| Formula | Symmetry | System | Functional | Remark | Result | experiment |
|---|---|---|---|---|---|---|
| La4Sb3S | R-3m | - | r2SCAN+rVV10 | - | density 6.13 g/cm³; energy above competing phases 26 meV/atom; cohesive energy 5.28 eV/atom; states at Fermi level 0.30 per eV per atom | - |
| Mg2CdZn2S5 | I-4m2 | (1 0 0) surface | r²SCAN | - | surface energy 0.57 J/m2 | - |
| Ca3CdO4 | Imm2 | wavelength: 248, thickness: 2000, diameter: 50, bias: 3, gap: HSE06, bands: semilocal, electron mobility: 50 | a photodiode's simulation (drift-diffusion from r2SCAN and HSE06, with an input set by hand) | with an input set by hand | photodiode bandwidth 3.08 GHz; quantum efficiency at 248 nm 100 %; bandwidth-efficiency product 3.08 GHz; saturation current density 169.5 A/cm² | - |
| La3Ni2B2N3 | I4/mmm | (1 1 4) surface, no spin | r²SCAN | - | surface energy 1.17 J/m2 | - |
| LaTiSbO6 | P312 | - | a fit to the RPA's screening (on r2SCAN's bands) | - | inverse range of the screening 1.40 Å⁻¹ | - |
| Ta2CrB2 | P4/mbm | - | the Boltzmann equation for a metal (on r2SCAN's electron-phonon coupling, with PBEsol's spin-orbit correction) | - | mean free path of electrons at 300 K 9.9 nm; phonon-limited resistivity at 300 K 38.78 μΩ cm; resistivity at 300 K of a square wire 8 nm wide in r2SCAN, with any correction for spin-orbit coupling 47.7 μΩ cm; Drude lifetime of the electrons at 300 K in r2SCAN, with any correction for spin-orbit coupling 24.8 fs; ratio of the highest to the lowest resistivity by direction in r2SCAN, with any correction for spin-orbit coupling 1.32; phonon-limited resistivity at 300 K along the best direction in r2SCAN, with any correction for spin-orbit coupling 32.56 μΩ cm | - |
| B2 PdIn | - | (1 1 1) surface | r²SCAN | - | surface energy 1.01 J/m2 | - |
| Cu2Zn3(PO4)4 | P1 | - | r2SCAN+U | - | shear modulus 31 GPa; Young's modulus 79 GPa | - |
| TaGa2 | Cmcm | (021) surface | r²SCAN | - | surface energy 1.82 J/m2 | - |
| WAl4 | Cm | - | r²SCAN | - | bulk modulus 126 GPa | - |
| Pa5Hf | C2/m | - | r²SCAN | - | density 15.32 g/cm³; energy above competing phases 32 meV/atom; cohesive energy 6.34 eV/atom; states at Fermi level 1.75 per eV per atom | - |
| Na2HgO2 | I4/mmm | - | r²SCAN | - | volume 15.3 Å³/atom | volume = 15.49 Å³/atom (diffraction) |
| AgCd2InS4 | Cm | - | G0W0 with spin-orbit coupling | - | computed band gap 1.30 eV | - |
| Na2SnS2 | Pbcn | - | HSE | - | computed band gap 2.89 eV | - |
| SbB3O6 | C2 | - | the Bethe-Salpeter equation for an X-ray absorption spectrum (on r2SCAN's bands) | at one of O's 3 sites | cross-section at the first peak of the O K edge by the Bethe-Salpeter equation 0.97 Mb | - |
| Lu6Mn23 | Fm-3m | - | r²SCAN | - | volume 17.0 Å³/atom | - |
| Na5TaO5 | C2/c | - | r²SCAN | - | volume 13.9 Å³/atom | - |
| HfMnSi | Pnma | (2 0 1) surface | r²SCAN | - | work function 3.94 eV | - |
| Cs3ErTe3 | C2/m | - | HSE | - | density 4.17 g/cm³; energy above competing phases 17 meV/atom | - |
| Y2SeO6 | P212121 | - | r²SCAN | - | volume 12.3 Å³/atom | - |
| HfZr5N5 | C2/m | (2 0 1) surface | r²SCAN | - | surface energy 2.01 J/m2 | - |
| Ga2SbP | R3m | - | r²SCAN | - | free path beyond which half of the heat is carried at 300 K by the Boltzmann equation in r2SCAN 204.1 nm; share of the heat-carrying phonons' scattering that is by four-phonon collisions at 300 K by the Boltzmann equation in r2SCAN 11.4 %; rise in the lattice thermal conductivity in r2SCAN at 300 K with one isotope of each element 2.82 % | - |
| TaAs | I41md | - | r²SCAN | - | energy of formation -0.64 eV/atom | - |
| NaAgO | I4/mmm | (1 1 0) surface | r²SCAN | - | surface energy 0.39 J/m2 | - |